Formula & Space group & System & experiment & Functional & Result \\
\hline
CoCuKF$_{7}$ & Imma, #74 & - & - & r²SCAN+U & E$_{form}$ -2.18 eV per atom \\
VAgK$_{2}$Cl$_{6}$ & C2/m, #12 & - & - & DFT-HSE06 & calculated minimum direct band gap 2.69 eV \\
NbP$_{2}$O$_{7}$ & P-1, #2 & - & - & DFT-r2SCAN & mass density 2.98 g/cm3; energy above the lowest-energy combination of other phases 27 meV/atom; cohesion energy 5.78 eV per atom \\
Mo$_{5}$Ni$_{2}$Se$_{13}$ & P-6m2, #187 & - & - & the learned potential PET-OMATPES, at its own relaxed structure and not DFT's & MLIP-relaxed volume 20.92 A^3/atom; energy of formation from structural optimisation using only a machine-learning force field -0.608 eV per atom; energy above hull after MLIP-only relaxation 41 meV/atom \\
MnV2O7 & Cmmm & - & - & r²SCAN+U & calculated electronic band gap 0.93 eV \\
WSeICl$_{2}$ & Immm, #71 & - & - & r²SCAN+rVV10 & E$_{form}$ -0.76 eV per atom \\
PtK$_{2}$P$_{2}$ & Cmcm, #63 & - & - & DFT-PBE & mean atomic volume 27.3 A^3/atom \\
MgCs$_{2}$SiO$_{4}$ & Cmc2$_{1}$, #36 & - & - & DFT-PBE & mean atomic volume 19.7 A^3/atom \\
MgAgAs-type PtErSb & - & - & - & DFT-PBE & mass density 11.30 g/cm3; energy above the lowest-energy combination of other phases -175 meV/atom; density of states at the Fermi level 0.00 per eV per atom \\
Cd3Co3Fe2O12 & Ia-3d & - & - & r²SCAN+U & mean atomic volume 11.5 A^3/atom \\
CsNbP$_{2}$O$_{8}$ & C2/m, #12 & - & volume 16.70 Å³/atom (diffraction) & DFT-PBE & mean atomic volume 17.9 A^3/atom \\
AlMnSi & P4/mmm, #123 & spin-restricted & - & DFT-r2SCAN & E$_{form}$ -0.22 eV per atom \\